Computed values

When SiGe (space group No. 11) is calculated with r2SCAN, the computed widest gap near the Fermi level is 0.648 eV and the computed gap between filled and empty levels is 0.648 eV. As measured, Si0.5Ge0.5 (alloy, amorphous) has an optical gap of 1.45 eV (film, hydrogenated a-Si,Ge:H, about 50 at.% Ge, glow discharge, Tauc plot).
We ran DD-RSH-CAM on the point defect As_i (q = 0) in ferric arsenate (space group No. 5) (24-atom cell) (remark: doubtful) and found that its computed widest gap near the Fermi level is 3.838 eV.
When MnLi2TeO6 (space group No. 5) is calculated with HSE06, the computed widest gap near the Fermi level is 3.830 eV, the computed gap between filled and empty levels is 3.830 eV and the largest spin moment on one atom is 2.754 μB.
When Li substituting for Cd in FrCdCl3 (space group Pm-3m) (1 in 8) is calculated with AM05+U, the computed widest gap near the Fermi level is 2.189 eV and the computed gap between filled and empty levels is 0.000 eV.
We ran LDA on the point defect V_Se (q = 0) (next to 3 In and 3 Sb) in a sheet of InSbSe3 (20-atom cell) and found that its computed widest gap near the Fermi level is 0.405 eV and its computed gap between filled and empty levels is 0.405 eV.
When the point defect V_Sn (q = 0) in SnRb2Sb2 (space group No. 72) (30-atom cell) is calculated with HISS, the computed widest gap near the Fermi level is 0.931 eV and the computed gap between filled and empty levels is 0.931 eV.
When the point defect Re_Ru in B20 ruthenium monosilicide (1 in 16) is calculated with HSE06, the computed widest gap near the Fermi level is 0.619 eV and the computed gap between filled and empty levels is 0.000 eV. Measurements on undoped RuSi (P213) find a band gap of 0.31 eV (activated resistivity).
When Lu4Zr3O12 (space group P1) is calculated with LC-ωPBE+SOC, the computed widest gap near the Fermi level is 11.54 eV and the computed gap between filled and empty levels is 11.54 eV.